{"formula": "cubic TiFe₃C", "sg": "Pm3̄m", "case": "neutral Ti on the Fe site (TiFe), 35-atom cell, from the pure elements", "xc": "MACE-MPA-0 (machine-learned potential)", "ΔEf [eV]": 0.24}
{"formula": "monoclinic ordered Cs₀.₅Rb₀.₅Ag₃TeS", "sg": "Cm", "xc": "r2SCAN", "compression modulus [GPa]": 13}
{"formula": "monoclinic NiC₂O₄ (nickel(II) oxalate)", "sg": "P2₁/c", "xc": "PBEsol", "remark": "not the ground state", "maximum spin magnetic moment on a single atom [μB]": 1.605}
{"formula": "CoPt2Ni", "sg": "R-3m", "xc": "r2SCAN-L", "theoretical energy gap [eV]": 0.00}
{"formula": "trigonal Ni₂H", "sg": "P3̄m1", "case": "(101̄0) surface plane, 10.9 Å film", "xc": "r2SCAN", "surface formation energy [J/m²]": 2.18}
{"formula": "monoclinic Zn₂GeSi₂O₈", "sg": "C2/m", "xc": "SevenNet-l3i5 (machine-learned potential)", "formation energy [eV atom⁻¹]": -1.98}
{"formula": "tetragonal InCuFe₂Se₄", "sg": "I4̄2m", "xc": "HSE06", "theoretical widest gap in the density of states around EF [eV]": 1.688, "theoretical energy separation between the highest filled and lowest empty states [eV]": 1.688, "maximum spin magnetic moment on a single atom [μB]": 3.513}
{"formula": "shcherbinaite (vanadia)", "case": "(100) surface plane, 3.5 Å film", "xc": "HSE06", "theoretical energy gap [eV]": 4.53, "experiment": "bulk V2O5 (orthorhombic Pmmn): optical gap = 2.08 eV (powder, 300 K, UV-vis diffuse reflectance)"}
{"formula": "rhombohedral Ca₄Pd₃AuAl₄Ge₄", "sg": "R3m", "xc": "PBEsol", "atomic volume [Å^3/atom]": 20.7}
{"formula": "tetragonal Sc₃Ru₂Ir", "sg": "P4/mmm", "case": "neutral Ru on the Sc site (RuSc) (next to 4 Ir and 4 Ru), 24-atom cell, from the pure elements", "xc": "PET-OMat-S (machine-learned potential)", "ΔEf [eV]": 2.36}
{"formula": "tetragonal Sc₃PdO", "sg": "I4/mcm", "xc": "PBEsol", "formation energy [eV atom⁻¹]": -1.66}
{"formula": "orthorhombic La₂Pt₃AgGe₄", "sg": "C222", "case": "Zn substitutional on Ge (ZnGe) (site 3 of 3), 1 in 12", "xc": "SevenNet-l3i5 (machine-learned potential)", "energy of substitution [eV]": 0.47}
{"formula": "hexagonal Y₂Ni₃Cu", "sg": "P6₃/mmc", "case": "(101̄0) surface plane, 4.4 Å film", "xc": "r2SCAN", "surface formation energy [J/m²]": 1.32}
{"formula": "orthorhombic Th₂Al₂C₃", "sg": "Pnnm", "xc": "r2SCAN", "lattice parameter a [Å]": 5.434, "cell length b [Å]": 11.59, "unit-cell edge length c [Å]": 3.511}
{"formula": "InGaCuO4", "sg": "Cm", "xc": "r2SCAN", "magnetic moment per atom [μB per atom]": 0.14}
{"formula": "hexagonal SrMg₃Ag₂", "sg": "P6/mmm", "case": "neutral N interstitial (Nᵢ), 36-atom cell, from the pure elements", "xc": "MACE-MPA-0 (machine-learned potential)", "ΔEf [eV]": -0.65}
{"formula": "cubic K₂NaCrF₆", "sg": "Fm3̄m", "case": "(110) surface plane, 5.8 Å film", "xc": "HISS", "magnetic moment per atom [μB per atom]": 0.30}
{"formula": "Ni4Al", "sg": "C2/m", "case": "Pb substituting for Al, 1 in 6", "xc": "r2SCAN-L", "DOS near EF (about ±0.4 eV) [states/eV per atom]": 1.325}
{"formula": "hexagonal SrPt₃Si₂", "sg": "P6₃/mmc", "case": "(101̄0) surface plane, 10.9 Å film", "xc": "PBEsol", "theoretical energy gap [eV]": 0.00}
{"formula": "CaPb2Te3", "sg": "P-3m1", "case": "(10-10) surface, 11.8 Å film", "xc": "r2SCAN", "VBM depth below vacuum [eV]": 5.07}
{"formula": "hexagonal magnesium boron nitride", "case": "Zr substitutional on Mg (ZrMg) (3-fold site), 1 in 18", "xc": "PBEsol", "remark": "doubtful", "net magnetic moment of the simulation cell (spin only) [μB]": 0.237, "maximum spin magnetic moment on a single atom [μB]": 0.055}
{"formula": "Hf2RuSi2", "sg": "C2/m", "xc": "PET-OMAD-S (machine-learned potential)", "formation energy [eV atom⁻¹]": -0.92}
{"formula": "Ag4Hg2Sn2Se3S5", "sg": "P1", "xc": "r2SCAN", "energy relative to the composition-weighted average of Ag₂HgSnSe₄ and Ag₂HgSnS₄ in their Pmn21 forms [meV per atom]": 0.675}
{"formula": "monoclinic In₂SbSe", "sg": "C2/m", "xc": "BLYP", "DOS near EF (about ±0.4 eV) [states/eV per atom]": 0.328}
{"formula": "rhombohedral Ba₂SrSi₃O₉", "sg": "R3̄m", "xc": "revTPSS", "theoretical energy gap [eV]": 4.19}
{"formula": "CsRbH2Cl4", "sg": "I422", "xc": "PBEsol", "formation energy [eV atom⁻¹]": -1.35}
{"formula": "tetragonal RbNiC₂N₂Br", "sg": "I4/mmm", "case": "neutral Rb monovacancy (VRb), 28-atom cell, from the pure elements", "xc": "LDA", "remark": "doubtful: it includes the strain energy of another functional's geometry", "ΔEf [eV]": 4.05}
{"formula": "ScIn2Hf4N7", "sg": "C2/m", "case": "Al substituting for In, 1 in 4", "xc": "vdW-DF2", "remark": "doubtful: it includes the strain energy of another functional's geometry", "energy of substitution [eV]": -2.90}
{"formula": "monoclinic LaMoO₄", "sg": "C2/c", "case": "(010) surface plane, 17.2 Å film", "xc": "r2SCAN", "magnetic moment per atom [μB per atom]": 0.17}
{"formula": "Ru2Ni3Cu2", "sg": "R-3m", "case": "(11-20) surface, 3.9 Å film", "xc": "r2SCAN", "surface formation energy [J/m²]": 2.32}
{"formula": "Zn2Cu2Sn3SiP8", "sg": "C2", "xc": "r2SCAN", "formation energy [eV atom⁻¹]": -0.16}
{"formula": "orthorhombic MgLa₃Pt₂AuIn₂", "sg": "Amm2", "case": "Hg substitutional on In (HgIn), 1 in 8", "xc": "r2SCAN+D3(BJ)-ATM", "remark": "doubtful: it includes the strain energy of another functional's geometry", "energy of substitution [eV]": 0.23}